- PtNi5 (110) surface (Pmmm), film 4.2 angstroms in thickness: PET-OMat-S (machine-learned potential) surface energy 1.84 J m⁻²
- AgCu2Sn (100) surface (Ama2), film 4.4 angstroms in thickness: DFT (PBE) DOS near EF (about ±0.2 eV) 0.462 states/eV per atom
- HfGeZrTiO8 (C2), neutral O vacancy (next to 1 Ge), 24-atom simulation cell, with respect to the elemental phases: MACE-MPA-0 (machine-learned potential) ΔEf 3.98 eV
- W2S3Te (P3m1), neutral W antisite on the Te site, 24-atom host supercell: rev-vdW-DF2 mean outward displacement of first-shell atoms from the defect site -0.098 Å, largest atomic shift in the host crystal 0.137 Å
- CdHgS2 (11-20) surface (R3m), film 6.2 angstroms in thickness: HSE06@PBE calculated minimum direct band gap 2.156 eV
- Ag5PS4Cl2 (Amm2), Si-on-P substitution, 1 out of 4: PET-OMat-S (machine-learned potential) substitutional energy -1.00 eV
- Nb2AsP (Imm2), (010) surface, 6.9 Å film: rev-vdW-DF2 WF 4.84 eV
- TiCoSi (010) surface (Pnma), film 5.5 angstroms in thickness: DFT (PBEsol) WF 4.55 eV
- CdI2-type MgBr2 (P-3m1), S substituting for Br, under -0.5% of biaxial strain in the (0001) plane, 1 in 18: MACE-MPA-0+D3(BJ) (machine-learned potential) substitutional energy 1.66 eV
- GaAlSb2 (Cm): PBE+D3(BJ) (remark: doubtful: it includes the strain energy of another functional's geometry) formation energy -0.09 eV per atom
- Si6Ge5Sn (P3m1): DFT (PBE) bulk elastic modulus 68 GPa
- zirconium oxide sulfide (ZrOS) (P213), (001)-oriented surface, film 11.4 angstroms in thickness: DFT (PBEsol) ionisation energy 4.78 eV
- magnesium difluoride (MgF2) (Pa-3), (001)-oriented surface, film 10.0 angstroms in thickness: DFT (PBEsol) CBM depth below vacuum 2.91 eV
- In2PAs (P3m1): DFT (PBEsol) a-axis lattice constant 4.219 Å, c-axis lattice parameter 6.934 Å, density ρ 5.212 g/cm³, average nearest-neighbor distance 2.571 Å, mean interatomic distance between arsenic and its 4 nearest neighbouring atoms 2.615 Å
- GeSiO4 (I-4), Sb-on-Si substitution, 1 out of 5: PET-OMat-S (machine-learned potential) substitutional energy 5.90 eV
- silicon dioxide (SiO2) (Cc): WC (remark: doubtful: it includes the strain energy of another functional's geometry) formation energy -2.84 eV per atom; vs experimental value: formation enthalpy = -907.4 kJ/mol, or -3.135 eV/atom (298.15 K, assessed thermochemical data)
- PdPtSn8 (100) surface (C222), film 9.6 angstroms in thickness: DFT (PBE) WF 4.10 eV
- Ca2Si3C (R32), neutral Ca vacancy (next to 4 C, 6 Ca and 10 Si), 24-atom simulation cell, with respect to the elemental phases: DFT (LDA) (remark: doubtful: it includes the strain energy of another functional's geometry) ΔEf 1.91 eV
- Ti2CN (P-3m1), (10-10) surface, 10.4 Å film: DFT (PBE) surface energy 2.39 J m⁻²
- Al2PAs (P3m1): GFN1-xTB (tight binding) highest Γ-point phonon frequency of the simulation cell 394.2 cm^-1
- Ga2PAs (11-20) surface (P3m1), film 5.9 angstroms in thickness: HSE06@PBE calculated band gap 1.52 eV; vs experimental value: bulk GaP0.5As0.5 (alloy, F-43m): band gap = 2.05 eV
- MgZr2O5 (001) surface (Cmcm), film 5.2 angstroms in thickness: PW91 (remark: doubtful: it includes the strain energy of another functional's geometry) surface energy 1.47 J m⁻²
- Sb2O3 (Pccn), (001) surface, 5.4 Å film: DFT (PBEsol) average nearest-neighbor distance 1.989 Å, film thickness t from the outermost nuclear positions 4.774 Å, minimum atomic pair distance r_min 1.981 Å
- MoVSe4 (P-6m2), Bi-on-Mo substitution, 1 out of 4: PBE+D3(BJ) a-axis lattice constant 3.390 Å, c-axis lattice parameter 12.30 Å, average distance from the dopant site to its 6 nearest neighbors 2.771 Å, relative variation of the volume per atom 4.806 %